Computed values

At the LAK level, Pd2Si2Y (I4/mmm) shows an electronic density of states near the Fermi level (within about 0.2 eV) of 0.472 states/eV per atom.
At the PBEsol level, Au2Na (Fd-3m) shows an electronic density of states near the Fermi level (within about 0.2 eV) of 0.228 states/eV per atom, an intraband plasma frequency ωp (isotropic average) of 5.628 eV and a ρ × λ (directional average) of 15.48 10⁻¹⁶ Ω m².
At the LDA level, A15 GeMo3 (remark: doubtful) shows an electronic density of states near the Fermi level (within about 0.2 eV) of 0.424 states/eV per atom.
At the r2SCAN level, RuO2 (ruthenium dioxide) (P42/mnm) (uniaxial strain ε = +1% along [110]) shows an electronic density of states near the Fermi level (within about 0.2 eV) of 0.498 states/eV per atom, an intraband plasma frequency ωp (isotropic average) of 3.455 eV, a ρ × λ (directional average) of 13.57 10⁻¹⁶ Ω m², a strain energy Es of 1.453 meV per atom and a σ_uniaxial (tensile > 0) of 4.492 GPa. Measurements on unstrained RuO2 (P42/mnm) find a plasma energy of 5.22 eV (Drude term of Drude-Lorentz fit, bulk).
At the r2SCAN level, cubic lutetium dihydride shows an electronic density of states near the Fermi level (within about 0.2 eV) of 0.181 states/eV per atom, an average electron speed at the Fermi level of 7.697 10⁵ m/s, an intraband plasma frequency ωp (isotropic average) of 5.266 eV and a ρ × λ (directional average) of 13.94 10⁻¹⁶ Ω m².
According to PBEsol, NiAl (nickel monoaluminide) (P-6m2) has an electronic density of states near the Fermi level (within about 0.2 eV) of 0.378 states/eV per atom, an average electron speed at the Fermi level of 6.243 10⁵ m/s, an intraband plasma frequency ωp (isotropic average) of 6.178 eV, an intraband plasma energy for polarisation parallel to the basal plane of 4.833 eV, a Drude plasma frequency for light polarized along c of 8.235 eV and a ρ × λ (directional average) of 10.07 10⁻¹⁶ Ω m².
According to r2SCAN, YB2 (yttrium diboride) (P6/mmm) (fixed ScB2 cell) has an electronic density of states near the Fermi level (within about 0.2 eV) of 0.327 states/eV per atom, an average electron speed at the Fermi level of 5.727 10⁵ m/s, an intraband plasma frequency ωp (isotropic average) of 5.647 eV, an intraband plasma energy for polarisation parallel to the basal plane of 5.923 eV, a Drude plasma frequency for light polarized along c of 5.053 eV and a ρ × λ (directional average) of 9.971 10⁻¹⁶ Ω m².
According to PBEsol, Ag3Al (Fm-3m) has an electronic density of states near the Fermi level (within about 0.2 eV) of 0.265 states/eV per atom and an average electron speed at the Fermi level of 13.37 10⁵ m/s.
At the PBE level, K (Im-3m) (-0.8% biaxial strain in the (110) plane) shows an electronic density of states near the Fermi level (within about 0.2 eV) of 0.654 states/eV per atom, an average electron speed at the Fermi level of 9.042 10⁵ m/s, an intraband plasma frequency ωp (isotropic average) of 4.631 eV, a ρ × λ (directional average) of 20.34 10⁻¹⁶ Ω m², a strain energy Es of 0.253 meV per atom and a mean in-plane stress σ∥ (positive = tensile) of -0.090 GPa. Experimentally, unstrained K (Im-3m) has a plasma energy of 3.9 eV.
At the LDA level, rock-salt ScSb (Fm-3m) (+0.5% biaxial strain in the (110) plane) shows an electronic density of states near the Fermi level (within about 0.2 eV) of 0.186 states/eV per atom and an average electron speed at the Fermi level of 6.740 10⁵ m/s.
According to r2SCAN, LiMgPtSn (F-43m) has an electronic density of states near the Fermi level (within about 0.2 eV) of 0.257 states/eV per atom and an average electron speed at the Fermi level of 10.22 10⁵ m/s.
At the PW91 level, beta-Sn (I41/amd) shows an electronic density of states near the Fermi level (within about 0.2 eV) of 0.501 states/eV per atom, an average electron speed at the Fermi level of 12.39 10⁵ m/s, an intraband plasma frequency ωp (isotropic average) of 8.879 eV, an intraband plasma energy for polarisation parallel to the basal plane of 9.205 eV, a Drude plasma frequency for light polarized along c of 8.188 eV and a ρ × λ (directional average) of 8.445 10⁻¹⁶ Ω m².
According to PBEsol, B3N2Sb (I-4m2) has an electronic density of states near the Fermi level (within about 0.2 eV) of 0.207 states/eV per atom.
At the r2SCAN level, PbS (P42/mmc) shows an electronic density of states near the Fermi level (within about 0.2 eV) of 0.550 states/eV per atom and an average electron speed at the Fermi level of 3.244 10⁵ m/s.
According to r2SCAN, NiSi2 (Fm-3m) (at 6 GPa) has an electronic density of states near the Fermi level (within about 0.2 eV) of 0.261 states/eV per atom, an average electron speed at the Fermi level of 6.503 10⁵ m/s, an intraband plasma frequency ωp (isotropic average) of 5.331 eV and a ρ × λ (directional average) of 13.88 10⁻¹⁶ Ω m². When NiSi2 (Fm-3m) at ambient pressure is measured, the plasma energy is 4.6 eV.
At the PBE+rVV10L level, TaVMoP3 (P-6) shows an electronic density of states near the Fermi level (within about 0.2 eV) of 0.490 states/eV per atom.
According to PW91, IrRu2 (P-3m1) has an electronic density of states near the Fermi level (within about 0.2 eV) of 0.957 states/eV per atom and an average electron speed at the Fermi level of 5.698 10⁵ m/s.
According to PBEsol, RhRu (P3m1) has an electronic density of states near the Fermi level (within about 0.2 eV) of 1.042 states/eV per atom, an average electron speed at the Fermi level of 4.748 10⁵ m/s, an intraband plasma frequency ωp (isotropic average) of 7.750 eV, an intraband plasma energy for polarisation parallel to the basal plane of 8.375 eV, a Drude plasma frequency for light polarized along c of 6.315 eV and a ρ × λ (directional average) of 4.985 10⁻¹⁶ Ω m².
According to PBE, ScAs (scandium arsenide) (Fm-3m) (fixed ScSb cell) has an electronic density of states near the Fermi level (within about 0.2 eV) of 0.135 states/eV per atom, an intraband plasma frequency ωp (isotropic average) of 1.929 eV and a ρ × λ (directional average) of 72.71 10⁻¹⁶ Ω m².
At the PBE level, AuCuIn (F-43m) (fixed AuAgIn cell) shows an electronic density of states near the Fermi level (within about 0.2 eV) of 0.428 states/eV per atom and an average electron speed at the Fermi level of 10.18 10⁵ m/s.
According to AM05, hcp Hf (P63/mmc) (+2% biaxial strain in the (0001) plane) has an electronic density of states near the Fermi level (within about 0.2 eV) of 0.763 states/eV per atom, an average electron speed at the Fermi level of 4.124 10⁵ m/s, a strain energy Es of 11.33 meV per atom and a mean in-plane stress σ∥ (positive = tensile) of 4.158 GPa.
According to PBE, CsCl-type CdSr (shear strain of +2.25% between the [001] and [110] directions) has an electronic density of states near the Fermi level (within about 0.2 eV) of 0.686 states/eV per atom and an average electron speed at the Fermi level of 5.744 10⁵ m/s.
According to PBE, MoN3TiZr (I4mm) has an electronic density of states near the Fermi level (within about 0.2 eV) of 0.497 states/eV per atom.
According to r2SCAN, Hf2N3Ti (P-3m1) has an electronic density of states near the Fermi level (within about 0.2 eV) of 0.336 states/eV per atom, an intraband plasma frequency ωp (isotropic average) of 7.197 eV, an intraband plasma energy for polarisation parallel to the basal plane of 7.301 eV, a Drude plasma frequency for light polarized along c of 6.983 eV, a ρ × λ (directional average) of 7.938 10⁻¹⁶ Ω m² and a bulk resistivity × MFP, basal plane of 7.380 10⁻¹⁶ Ω m².